Computed values

## orthorhombic TaNbIr (Fmmm, #69)
HSEsol results
volume per atom: 17 A^3/atom

## NiAs-type aluminium phosphide, -2.25% (11-20) biaxial strain
DFT (r2SCAN) results
volume per atom: 16 A^3/atom

## hexagonal Sr3Ni (P6_322, #182)
hybrid DFT (HSE06) results
volume per atom: 42 A^3/atom

## trigonal SrMg5Bi4 (P-3m1, #164)
DFT (PBEsol) results
volume per atom: 29 A^3/atom

## trigonal MgCeNi2P2 (P-3m1, #164)
HSE12s results
volume per atom: 15 A^3/atom

## IrAg7 (Fm-3m), at 9 GPa
DFT (r2SCAN) results
volume per atom: 16 A^3/atom

## Mn2CoS2O4 (Cm), +0.8% uniaxial strain along [010]
rVV10 results
volume per atom: 13 A^3/atom

## orthorhombic V5Ir (Cmmm, #65), 8 GPa
PET-OMat-S (machine-learned potential) results
volume per atom: 13 A^3/atom

## monoclinic Pb2HgO2Cl2 (C2/m, #12), +1.2% (010) biaxial strain
DFT (LDA) results
volume per atom: 21 A^3/atom

## tetragonal Ba4Ga (I4/m, #87)
hybrid DFT (HSE06) results
volume per atom: 52 A^3/atom

## monoclinic MgO4 (P2/m, #10)
DFT (LDA) results
remark: doubtful: it relaxed to a cell whose proportions differ from the given one's by over 8%
volume per atom: 10 A^3/atom

## Sc2Rh4ZnPb (R-3m)
DFT (PBEsol) results
volume per atom: 16 A^3/atom

## trigonal Cd3Be3S2Se4 (P3m1, #156)
SevenNet-0 (machine-learned potential) results
volume per atom: 22 A^3/atom

## C4H5N3O2 (P1)
r²SCAN+D3(BJ) results
volume per atom: 9 A^3/atom
observed: volume = 9.69 Å³/atom (105 K, diffraction)

## Hf6Co4Cu5Au (Amm2)
DFT (r2SCAN) results
volume per atom: 15 A^3/atom

## monoclinic SrGaTaO5 (C2/c, #15), +0.75% uniaxial strain parallel to [010]
DFT (PBEsol) results
volume per atom: 14 A^3/atom